Computed values

Formula  Space group  Case  lab value  Theory  Result
orthorhombic SrCaSi  Pnma  under biaxial strain of +1% in the (001) plane  unstrained SrCaSi (Pnma): volume = 30.63 Å³/atom (diffraction)  PET-MAD-S 1.6 (machine-learned potential)  average volume per atom 31 Å³ per atom
Au3Cu3Sn2  Pm  -  -  GGA-PBE  D(EF) 0.288 states/eV per atom
In2Ga6TeSe7  P3m1  -  -  PBE+D3(BJ)  lattice parameter a 3.873 Å; lattice parameter c 32.40 Å; crystallographic density Dx 5.239 g/cm^3; mean nearest-neighbour distance 2.528 Å; shortest In nearest-neighbour distance 2.621 Å; distance from indium to the furthest atom in its first coordination sphere 2.627 Å
tetragonal LuMnHg₂  P4/mmm  under biaxial strain of -1% in the (100) plane  -  GGA-PBEsol  density of states within about 0.4 eV of the Fermi energy 0.673 states/eV per atom; maximum site-projected spin moment 3.747 Bohr magnetons; ΔE vs. the undeformed cell 1.393 meV atom⁻¹; half-trace of the in-plane stress tensor (compression negative) -0.979 GPa
monoclinic HfNb₃N₄  C2/m  -  -  PET-OMat-S (machine-learned potential)  ΔEf -1.2 eV per atom
rock-salt AgCl  Fm-3m  +2.4% biaxial strain in the (111) plane, other dimensions held  -  MACE-MPA-0 (machine-learned potential)  ΔE vs. the undeformed cell 6.809 meV atom⁻¹; half-trace of the in-plane stress tensor (compression negative) 1.944 GPa
trigonal ScAlN₂  P3m1  external pressure of 5 GPa  -  PET-OMat-S (machine-learned potential)  C44 70.00 GPa; νH 0.339; longitudinal acoustic velocity (polycrystalline average) 8.636 km/s; transverse acoustic velocity vT in polycrystalline form 4.265 km/s; Debye characteristic temperature from elastic data 619.0 K
quaternary Heusler RuFeCoSi  -  -  -  revPBE  density of states within about 0.2 eV of the Fermi energy 0.470 states/eV per atom; average vF 3.296 10⁵ m/s; spin polarization near the Fermi level -33.13 %; maximum site-projected spin moment 2.880 Bohr magnetons
tetragonal Na₂Ag₂SeTe  P4mm  -  -  GGA-PBE  theoretical minimum direct band gap 0.173 eV
KLiO8I2  R-3m  at 2.5 GPa  -  HSE06@PBE  theoretical minimum direct band gap 4.029 eV
CsRbAgInCl6  F-43m  -  -  PET-MAD-S 1.6 (machine-learned potential)  Hill-averaged shear modulus GH 13.02 GPa; aggregate Young's modulus Y (VRH) 34.12 GPa; C11 51.45 GPa; C12 19.12 GPa; C44 11.27 GPa
rhombohedral BiFeO3  R3c  -  -  WC  theoretical minimum direct band gap 1.022 eV